First-principles data

## Mg$_{4}$TiSiO$_{8}$ [No. 156]
DFT (r2SCAN) results
calculated bandgap energy: 5.00 eV

## K$_{2}$TaNbO$_{6}$ [No. 225]
SCAN results
effective mass of electrons: 0.42 mₑ

## GaP [No. 216], in the unit cell of GaAs
WC results
calculated bandgap energy: 0.45 eV
measured: unstrained GaP (zinc blende, F-43m): band gap = 2.26 eV (indirect)

## ordered Zr$_{0.25}$Ti$_{0.75}$N [No. 65], +1.6% (001) biaxial strain
DFT (r2SCAN) results
distance from titanium to the furthest atom in its first coordination sphere: 2.204 Å
out-of-plane strain normal to (001): -0.992 %

## Ba$_{2}$SrTi$_{3}$O$_{9}$ [No. 65], -1.6% axial strain in the [100] direction
DFT-PBEsol results
calculated smallest direct gap: 1.842 eV

## CoFeB [No. 46], +1.6% (001) biaxial strain
MACE-MPA-0 (machine-learned potential) results
strain energy per atom: 6.566 meV per atom
half-trace of the in-plane stress tensor (compression negative): 7.309 GPa

## fcc Ir, at p = 5 GPa
DFT-PBE results
mean atomic volume: 14.2 Å³/atom
measured: Ir (Fm-3m) at ambient pressure: volume = 14.15 Å³/atom (diffraction)

## Ru$_{2}$Ir [No. 71]
DFT-PBE results
ΔE$_{f}$: 0.00 eV per atom

## ordered In$_{0.5}$Ga$_{0.5}$P [No. 156]
PBE0 results
calculated smallest direct gap: 2.165 eV
measured: In0.5Ga0.5P (alloy, F-43m): band gap = 1.9 eV (295 K)

## InGaO$_{3}$ II, in the unit cell of LuGaO$_{3}$
DFT-PBEsol results
average nearest-neighbor distance ⟨d$_{NN}$⟩: 1.983 Å
average of the 6 shortest interatomic distances from the In site: 2.202 Å

## ScGa$_{2}$In$_{3}$N$_{6}$ [No. 12]
DFT (r2SCAN) results
mean atomic volume: 11.4 Å³/atom

## TiNb$_{4}$Ru$_{5}$ [No. 123]
rSCAN results
average DOS within approximately ±0.2 eV of the Fermi level: 0.998 states/eV per atom

## CdPt$_{7}$ [No. 225]
DFT (r2SCAN) results
remark: doubtful: it includes the strain energy of another functional's geometry
ΔE$_{f}$: -0.14 eV per atom

## PtNiSi$_{4}$ [No. 166], at p = 2.5 GPa
DFT-PBEsol results
average DOS within approximately ±0.2 eV of the Fermi level: 0.317 states/eV per atom

## body-centered cubic Au
AM05 results
average DOS within approximately ±0.2 eV of the Fermi level: 0.280 states/eV per atom
mean carrier speed at the Fermi energy: 14.10 10⁵ m/s
elastic constant C$_{11}$: 163.5 GPa
elastic constant C$_{12}$: 172.9 GPa
elastic constant C$_{44}$: 73.59 GPa

## CrNi$_{6}$Al [No. 123]
MACE-MPA-0 (machine-learned potential) results
remark: without LO-TO splitting
top zone-centre optical mode: 306 cm^-1